crystal	symmetry	theory	result	measured
tetragonal Na4SiO4	P-421c	HSE06	calculated smallest direct gap 5.10 eV	-
trigonal InAl2F9	P321	HSE06	calculated smallest direct gap 8.01 eV	-
hexagonal Be4Se3S	P63mc	HSE06	calculated smallest direct gap 3.90 eV; volumetric mass density 3.88 g/cm³; signed distance to the hull of all other phases (positive above) 13 meV atom⁻¹	-
baddeleyite-type TaON	-	HSE06	calculated smallest direct gap 3.37 eV	smallest direct gap 2.67 eV (powder, optical)